Computed values

At the r2SCAN+U level, Ba5 Cl1 O12 V3 (P6$_3$/m, no. 176) shows a volume per atom of 18 Å3/atom. Experimentally, it has a volume of 17.83 Å³/atom (298 K, diffraction).
At the r2SCAN+rVV10 level, Ag1 Cs1 Hf1 S1 Se2 (Pnma, no. 62) shows a volume per atom of 27 Å3/atom.
At the DFT (r2SCAN) level, the rubidium niobium oxide Rb$_3$Nb$_8$O$_{12}$ (I4/mmm, no. 139) shows a volume per atom of 15 Å3/atom.
According to DFT (r2SCAN), the iron cobalt silicide Fe$_3$Co$_8$Si$_5$ (Pm$\bar{3}$m, no. 221) has a volume per atom of 11 Å3/atom.
At the DFT (r2SCAN) level, Ca7MgMn15BeP16 (P1) shows a volume per atom of 19 Å3/atom.
At the DFT (r2SCAN) level, the Sc-Mg compound ScMg$_5$ (Cmmm, no. 65) shows a volume per atom of 23 Å3/atom.
According to DFT (r2SCAN), the lithium platinum titanium oxide Li$_2$Pt$_2$Ti$_2$O$_9$ (P$\bar{3}$c1, no. 165) has a volume per atom of 10 Å3/atom.
At the DFT (r2SCAN) level, Ge2 Ru1 S14 Sm6 (P3, no. 143) shows a volume per atom of 22 Å3/atom.
At the DFT (r2SCAN) level, As1 In1 O6 Si1 (P312, no. 149) shows a volume per atom of 10 Å3/atom.
At the HSE06+D3 level, Al3BC3 (P63/mmc) shows a volume per atom of 11 Å3/atom.
At the DFT (r2SCAN) level, Ni6Pt (C2/m) shows a volume per atom of 11 Å3/atom.
According to r2SCANh, As4 Ba2 Cs1 K3 Li4 Ni2 S4 (Pmmn, no. 59) has a volume per atom of 24 Å3/atom.